First-principles data

r2SCAN meta-GGA gives Y$_5$N (yttrium nitride) in R$\bar{3}$m a volume per atom of 27.2 Å³ per atom.

r2SCAN meta-GGA gives the (0001) surface of ZrGa$_4$C$_4$ (zirconium gallium carbide) in P$\bar{3}$m1 a surface energy γ of 0.48 J m-2.

r2SCAN+rVV10 gives Pt$_3$P$_2$S$_8$ in P$\bar{3}$m1 a net magnetization of 0.00 μ_B/atom.

HSE06 hybrid DFT predicts that Ca$_2$PF in R$\bar{3}$m has a theoretical band-gap energy of 1.96 eV.

r2SCAN meta-GGA gives Cu$_3$Mn(BrO$_3$)$_6$ in P$\bar{1}$ an elastic shear modulus of 15 GPa and a Young's modulus of 37 GPa.

r2SCAN+rVV10 gives NbMoSe4 in P-6m2 a volume per atom of 21.4 Å³ per atom.

DFT (PBEsol) gives the (211) surface of Nb$_3$Ge$_2$ (niobium germanide) in P4/mbm a work function Φ of 4.28 eV.

DFT-LDA gives ScPd$_6$Si$_4$ (scandium palladium silicide) in P$\bar{6}$m2 (elements: metals) a lowest formation energy of an A$_B$ + B$_A$ antisite defect pair of 2.38 eV.

DFT (PBEsol) predicts that the (20-21) surface of Mo2Co3Si in P63/mmc (no spin) has a surface energy γ of 3.11 J m-2.

r2SCAN meta-GGA predicts that perovskite gadolinium nickelate in Pnma has a volume per atom of 10.8 Å³ per atom.

r2SCAN meta-GGA predicts that Sr$_2$CeNb$_2$N$_6$ (strontium cerium niobium nitride) in I4/mmm has an elastic shear modulus of 74 GPa and a Young's modulus of 191 GPa.

HSE06 hybrid DFT predicts that CuGaTeS in I2$_1$2$_1$2$_1$ has a theoretical lowest direct bandgap of 1.32 eV and a theoretical E$_g$^SOC of 1.18 eV.

r2SCAN meta-GGA gives Co3Al3Si4 in Im-3m a volume per atom of 12.9 Å³ per atom.

r2SCAN meta-GGA predicts that the (100) surface of Ni$_4$AlGe$_3$ (nickel aluminum germanide) in Cm (no spin) has a surface energy γ of 1.26 J m-2.

r2SCAN+rVV10 predicts that the (010) surface of ZrTi$_2$Ge (zirconium titanium germanide) in Cmcm has a work function Φ of 2.98 eV.

r2SCAN meta-GGA predicts that the (10-11) surface of GdPt5Sb in R-3 has a surface energy γ of 1.34 J m-2.

r2SCAN meta-GGA predicts that pinchite (Hg$_5$O$_4$Cl$_2$) has a high-frequency dielectric constant ε$_∞$ (r2SCAN) of 5.33.

r2SCAN meta-GGA gives Li7NbO6 in R3 a net magnetization of 0.00 μ_B/atom.

r2SCAN meta-GGA gives Zn$_3$Ga$_2$Ge$_3$N$_8$ in P$\bar{4}$ a bulk elastic modulus of 190 GPa.

r2SCAN+rVV10 gives the Ho-Co-Bi compound Ho$_5$CoBi$_2$ in Pnma a bulk elastic modulus of 62 GPa.

HSE06 hybrid DFT gives Ag$_4$As$_2$O$_5$ in Pnna a ΔE$_f$ of -0.59 eV/atom.

r2SCAN meta-GGA gives Zr$_3$RhN (zirconium rhodium nitride) in Cmcm a volume per atom of 16.9 Å³ per atom.

HSE06 with spin-orbit coupling gives Ag$_2$CdSnTe$_3$S in Cm an E$_g$^dir − E$_g$ (HSE06+SOC) of 0.02 eV.

r2SCAN+rVV10 gives Zn$_2$NCl in Pna2$_1$ a net magnetization of 0.00 μ_B/atom.

HSE06 hybrid DFT predicts that ScTaO4 in P21/c has a net magnetization of 0.00 μ_B/atom.

r2SCAN+D4 predicts that CdC$_4$N$_2$H$_{14}$Cl$_4$ in P2$_1$/c has a volume per atom of 10.8 Å³ per atom. Experiment gives it a volume of 11.84 Å³/atom (293 K, diffraction).

r2SCAN+U gives Sr$_2$Mn$_2$O$_5$ (strontium manganese oxide) in Pbam a volumetric mass density of 5.35 g cm⁻³ and a decomposition energy (negative if stable) of -20 meV/atom.

r2SCAN, against HSE06's band edges gives an O$_{i}$ center in MgZn$_2$S$_3$ (magnesium zinc sulfide) in Cmc2$_1$ a donor transition level below the conduction band minimum of 3.56 eV, an acceptor ionization energy of 2.53 eV and an ionization energy of the deepest defect level, measured from the nearer band edge of 1.30 eV.

r2SCANh predicts that Mg4TeSe3 in R-3m has a net magnetization of 0.00 μ_B/atom.

HSE06 hybrid DFT gives ordered Hg$_{0.25}$Cd$_{0.75}$O in Pmn2$_1$ a theoretical lowest direct bandgap of 0.60 eV and a theoretical E$_g$^SOC of 0.55 eV.

r2SCAN+rVV10 predicts that antifluorite Na2S in Fm-3m has a volumetric mass density of 1.90 g cm⁻³, a decomposition energy (negative if stable) of -598 meV/atom and a crystal binding energy relative to isolated atoms of 3.05 eV/atom. Experiment gives Na2S (Fm-3m) a density of 1.86 g/cm³ (298 K) and a cohesive energy of 208 kcal/mol, or 3.01 eV per atom (298 K).

r2SCAN meta-GGA predicts that the (10$\bar{1}$2) surface of Y$_2$CS in P6$_3$/mmc has a surface energy γ of 1.34 J m-2.